How well do first-principles methods describe K2PuCl5 (Pnma)?

### Volume
| source | value | notes |
|---|---|---|
| r2SCAN+U | 27.85 Å³/atom | calculated |
| r2SCAN+rVV10 | 26.77 Å³/atom | calculated |
| measured | 27.54 Å³/atom | diffraction |